Compound	Symmetry	Case	Functional	Remark	Result	expt.
CsSnI2Br perovskite	P4/mmm	-	PBEsol	-	volume 44 A^3/atom	-
Ge3Si3N8	#166	-	PBE	doubtful: it includes the strain energy of another functional's geometry	formation energy -0.5 eV/atom	-
tiemannite (mercury selenide)	-	-1.2% biaxial strain in the (111) plane	PBEsol	-	volume 29 A^3/atom	unstrained HgSe (F-43m): volume = 28.15 Å³/atom (diffraction)
AuCu9Sn2	P3m1	-	SevenNet-l3i5 (machine-learned potential)	-	bulk elastic modulus 87 GPa	-
tantalum phosphide	#187	on the lattice of MoP	PBE	without LO-TO splitting	top zone-centre optical mode 415 cm-1	unstrained TaP (I41md): highest zone-centre phonon = 411 cm⁻¹ (single crystal, Raman at room temperature)
Sc2Al3BN6	P3m1	-	MACE-MPA-0 (machine-learned potential)	-	volume 11 A^3/atom	-
Ta3Nb3Ge2	#155	-	PBEsol	-	density of states N(E) averaged over approximately EF ± 0.2 eV 1.213 states/eV per atom	-
indium arsenide	#194	at 4 GPa	PBEsol	-	volume 22 A^3/atom	InAs (F-43m) at ambient pressure: volume = 27.79 Å³/atom (diffraction)